orthorhombic Si3Ge2C3 (Cmm2), ε_biax = +1.5% in the (001) plane by PBE -> maximum first-shell C–neighbour separation r_max 2.090 Å, (001) out-of-plane strain -1.093 %
PbSiCSn (Pmm2), on the lattice of GeSiCSn by r²SCAN+rVV10 -> electronic DOS in a window of about ±0.2 eV centered on the Fermi energy 0.245 states/eV per atom
monoclinic Sn3Ge4Te7 (C2/m), ε_biax = -1.5% in the (010) plane by PET-MAD-S 1.6 (machine-learned potential) -> average volume per atom 29 Å3/atom
InAlN2 (Pmn21), -1.5% biaxial strain in the (001) plane by PET-MAD-S 1.6 (machine-learned potential) -> average volume per atom 12 Å3/atom
SiO2 (Pna21), +3% uniaxial strain along [001] by non-SCC DFTB (tight binding) -> E(ε) − E(0) 2.754 meV atom⁻¹, uniaxial tensile stress (negative in compression) 2.180 GPa
TaSSe, 2D sheet, with the lattice vectors of MoSSe by LDA (remark: doubtful) -> WF 5.5 eV
rock-salt ScN by LDA -> average volume per atom 11 Å3/atom; vs experiment: volume 10.94 Å³/atom (diffraction)
ZrNbCu2 (Pmma) by PBEsol -> electronic density of states at the Fermi level N(EF) 1.201 states/eV per atom
tetragonal KCsHCl (P4mm), +2.4% strain along the [001] axis, no transverse cell relaxation by HSE06@PBE -> calculated band gap Eg 3.9 eV
cubic AlFe2Mo (Fm-3m) by PBEsol -> average volume per atom 12 Å3/atom
Zn4SSe2Te (P3m1) by HSE03 -> calculated minimum direct band gap 1.244 eV
tetragonal NiPdGeSi (P4mm), (100)-plane biaxial strain: +1.6%, cell clamped out of plane by PBEsol -> mean nearest-neighbour (NN) spacing 2.395 Å, shortest center-to-vertex distance in the Ge coordination polyhedron 2.388 Å, maximum first-shell Ge–neighbour separation r_max 2.849 Å